First-principles data

Cu<sub>4</sub>K<sub>4</sub>Se<sub>3</sub>S (Imm2) by PBEsol => E<sub>form</sub> -0.7 eV atom⁻¹
tin silicide (SnSi<sub>5</sub>) (I-4m2) by r2SCAN => hole effective mass (harmonic mean over directions) 0.191 m0
SiO2 (P6322) by HSE06 => calculated E<sub>g</sub> 7.3 eV; vs observed: SiO2 (phase not stated): band gap = 9.0 eV (300 K)
palladium gold germanide (Pd<sub>4</sub>Au<sub>4</sub>Ge) (I4/mmm) by r2SCAN => D<sub>calc</sub> 14.62 g/cm³, mean nearest-neighbour distance 2.711 angstrom, a 8.283 angstrom, c-axis length 4.258 angstrom, mean distance between the gold site and the 12 closest atoms 2.834 angstrom
Cd2SiO4 (Fddd) by PET-MAD-S 1.6 (machine-learned potential) => isotropic average of the lattice thermal conductivity tensor at 300 K 3.483 W/(m K), average κ<sub>L</sub> at 300 K (isotopically pure) 3.511 W/(m K)
Be-Cd-Sn-Bi compound BeCdSn<sub>2</sub>Bi<sub>4</sub> (I-4) by PBEsol (remark: without LO-TO splitting) => highest-frequency Γ mode without LO–TO splitting 421 cm^-1
ordered Sn<sub>0.125</sub>Si<sub>0.375</sub>Ge<sub>0.5</sub> (R3m) by PBEsol => E<sub>form</sub> 0.1 eV atom⁻¹
barium scandium tin oxide (Ba<sub>2</sub>ScSnO<sub>6</sub>) (Fm-3m) by LDA => mean atomic volume 14 Å^3/atom
Ba4MgCdBi4 (Cm) by SevenNet-l3i5 (machine-learned potential) => isotropic shear modulus μ (Hill approximation) 6.42 GPa, Young's modulus (Voigt–Reuss–Hill average) 17.43 GPa, highest Γ-point phonon frequency of the simulation cell 193.4 cm^-1, formation energy referenced to the Cmc21 phases of Ba<sub>2</sub>MgBi<sub>2</sub> and Ba<sub>2</sub>CdBi<sub>2</sub> -1.548 meV/atom, polycrystalline Poisson's ratio ν (Hill average) 0.358, polycrystalline P-wave velocity 2.205 km/s
Ba3Pb3Sr2Ta4O18 (P-6) by r2SCAN => mean atomic volume 16 Å^3/atom
strontium nickel silicide (SrNi<sub>2</sub>Si<sub>2</sub>) (I4/mmm) by PBEsol => single-crystal elastic constant C33 109.7 GPa, single-crystal elastic constant C44 65.70 GPa, polycrystalline Poisson's ratio ν (Hill average) 0.249, polycrystalline P-wave velocity 5.507 km/s, polycrystalline shear wave velocity 3.183 km/s, elastic Debye temperature θ<sub>D</sub> 416.3 K
MoRuCN (Amm2) by r2SCAN => mean atomic volume 10 Å^3/atom
CdZn3Se4 (Pm), on the lattice of MgZn3Se4 by PBEsol (remark: doubtful) => mean electronic dielectric constant ε<sub>∞</sub> 7.375, directionally averaged long-wavelength refractive index 2.716
InAlTe2 (Cm) by rVV10 => mean distance between the tellurium site and the 2 closest atoms 2.673 angstrom
Y2Si (Cmcm) by optB88-vdW => electronic density of states near the Fermi level (within about 0.2 eV) 0.611 states/eV per atom
calcium lanthanum telluride (CaLa<sub>2</sub>Te<sub>3</sub>) (P-3m1), +3.6% shear strain between [0001] and [1-100] by PET-OMat-S (machine-learned potential) (remark: without LO-TO splitting) => highest-frequency Γ mode without LO–TO splitting 180 cm^-1
niobium rhodium antimonide (NbRhSb) (F-43m) by PET-OMAD-S (machine-learned potential) => bulk modulus 136 GPa
Nb-Ir-Cu compound NbIrCu<sub>4</sub> (F-43m) by PBEsol => isotropic shear modulus μ (Hill approximation) 98.79 GPa, Young's modulus (Voigt–Reuss–Hill average) 259.0 GPa, single-crystal elastic constant C11 378.1 GPa, single-crystal elastic constant C12 153.4 GPa, single-crystal elastic constant C44 90.64 GPa, bulk resistivity × MFP, directional mean 41.90 10⁻¹⁶ Ω m²
iron cobalt germanide (Fe<sub>2</sub>Co<sub>3</sub>Ge) (P-3m1), -3% uniaxial strain along [0001] by PBEsol => electronic density of states near the Fermi level (within about 0.2 eV) 0.864 states/eV per atom, electron spin polarization in an energy window around E<sub>F</sub> -53.57 %, largest atomic spin magnetic moment 2.733 μ_B, energy relative to the unstrained structure 11.13 meV/atom, uniaxial normal stress (compression negative) -10.73 GPa
Ge4SSeTe2 (Pm) by r2SCAN+rVV10 => average electron effective mass 0.22 m0
ZnGePAs (R3m) by r2SCAN+SOC => electronic density of states near the Fermi level (within about 0.2 eV) 0.043 states/eV per atom
GaAl6P4As3 (R3m) by PBEsol => single-crystal elastic constant C13 41.97 GPa, single-crystal elastic constant C33 156.2 GPa, single-crystal elastic constant C44 38.22 GPa, polycrystalline Poisson's ratio ν (Hill average) 0.269, Vickers hardness (empirical model) 6.592 GPa, polycrystalline P-wave velocity 6.553 km/s
Ga2AsPSe6Te2 (P1) by PBEsol (remark: doubtful: the cell and its end members may not have kept one structure) => formation energy referenced to the P1 phases of GaPSe<sub>3</sub>Te and GaAsSe<sub>3</sub>Te 22.35 meV/atom
CaZrPbO5 (P-1), -1.2% uniaxial strain along [100] by r2SCAN => mean atomic volume 14 Å^3/atom
CaHgI2 (R-3m), +4.5% (11-20) biaxial strain, out-of-plane dimension fixed by r2SCAN => energy relative to the unstrained structure 8.646 meV/atom, mean in-plane normal stress in the tension-positive convention 0.628 GPa
ordered AuBr<sub>0.5</sub>I<sub>0.5</sub> (P-42<sub>1</sub>m) by SCAN => calculated direct band gap 1.744 eV
Nb-Co-Ir compound Nb<sub>4</sub>Co<sub>3</sub>Ir (I4/mmm), -3% uniaxial strain along [110] by r2SCAN => electronic density of states near the Fermi level (within about 0.2 eV) 0.934 states/eV per atom, energy relative to the unstrained structure 3.264 meV/atom, uniaxial normal stress (compression negative) -2.256 GPa
Lu2Ge2O7 (Fd-3m), on the lattice of Lu2Si2O7 by PBEsol => static ε<sub>r</sub> 14
Hg-Zn-Sn-Bi compound HgZnSn<sub>2</sub>Bi<sub>4</sub> (I-4) by SevenNet-l3i5 (machine-learned potential) => mean atomic volume 38 Å^3/atom
tungsten trioxide (P-42<sub>1</sub>m), -0.75% biaxial strain in the (100) plane by HSE06 => mean atomic volume 14 Å^3/atom; vs observed: unstrained WO3 (P21/c): volume = 13.24 Å³/atom (diffraction)
V-Ir-Al compound V<sub>2</sub>Ir<sub>3</sub>Al (P4/mmm) by HSE06 => electronic density of states near the Fermi level (within about 0.2 eV) 0.578 states/eV per atom
RbK2Ag3Sb2 (R-3m, rhombohedral) by HSE06 (remark: doubtful: it includes the strain energy of another functional's geometry) => formation energy referenced to the R-3m phases of K<sub>3</sub>Ag<sub>3</sub>Sb<sub>2</sub> and Rb<sub>3</sub>Ag<sub>3</sub>Sb<sub>2</sub> -11.49 meV/atom